Computed values

rhombohedral lithium hexafluoroaurate (R3̄) (+1.6% (0001) biaxial strain, out-of-plane dimension fixed) was studied in HSE06@PBE, where its computed smallest direct gap equals 4.381 eV.
Within r²SCAN, tetragonal In₂AlP₃ (I4̄m2) is found to have a computed smallest direct gap of 1.855 eV.
Within LDA, trigonal ordered ZnS₀.₅Te₀.₅ (P3m1) is found to have a computed smallest direct gap of 0.168 eV.
Within PBE, hexagonal table salt (P6₃mc) (at the lattice parameters of AgCl) is found to have a computed smallest direct gap of 5.092 eV. Experimentally, unstrained NaCl (Fm-3m) has a band gap of 8.97 eV.
orthorhombic ordered W₀.₇₅Mo₀.₂₅S₂ (Pmm2) (+1.6% (010) biaxial strain, out-of-plane dimension fixed) was studied in HSE06@PBE, where its computed smallest direct gap equals 2.028 eV. In the lab, W0.75Mo0.25S2 (alloy, P63/mmc) shows a band gap of 2.27 eV (1 layer, 300 K, scanning tunnelling spectroscopy).
ScGe2SbTe5 (P3m1) (+1.5% shear strain between [1-100] and [0001]) was studied in rVV10, where its computed smallest direct gap equals 0.458 eV.
monoclinic In₂Ga₃AlAs₆ (Cm) (+1.5% (001) biaxial strain, out-of-plane dimension fixed) was studied in PBEsol (remark: doubtful: the gap is so narrow that the bands may be crossed or inverted), where its computed smallest direct gap equals 0.038 eV.
Within PBE, tetragonal CuBiS₂ (I4̄2d) (at the lattice parameters of CuInS₂) (remark: doubtful: the gap is so narrow that the bands may be crossed or inverted) is found to have a computed smallest direct gap of 0.356 eV. As measured, unstrained CuBiS2 (Pnma) has a band gap of 1.65 eV.
Within HSE06@PBE, GaBAsP (R3m) (-0.75% uniaxial strain along [1-100]) is found to have a computed smallest direct gap of 2.009 eV.
normal spinel magnesium orthotitanate (2.5 GPa) was studied in LDA, where its computed smallest direct gap equals 4.544 eV.
Within PBEsol, orthorhombic Si₂CN₄ (Aea2) (+2% (001) biaxial strain, out-of-plane dimension fixed) is found to have a computed smallest direct gap of 4.215 eV.
Within PBE0, monoclinic ordered Si₀.₅Sn₀.₅ (Cm) (+1% isotropic strain within the (001) plane) is found to have a computed smallest direct gap of 1.169 eV.
rhombohedral NaCu₃O₂ (R3̄m) (2.5 GPa) was studied in PBEsol, where its computed smallest direct gap equals 1.322 eV.
Within PBE, open-framework silicon (Si24) is found to have a computed smallest direct gap of 0.592 eV. As measured, Si (Cmcm) has a smallest direct gap of 1.51 eV (single crystal, optical absorption).
Within GW (G0W0 from PBE), anatase (titania) (-1% isotropic strain within the (001) plane) is found to have a computed smallest direct gap of 4.031 eV. In experiments on unstrained TiO2 (anatase, I41/amd), the smallest direct gap is 3.98 eV (experiment quoted from earlier work).
Within PW91, β-lithium beryllium silicate ([010] axis strained uniaxially by +2.25%) is found to have a computed smallest direct gap of 6.261 eV.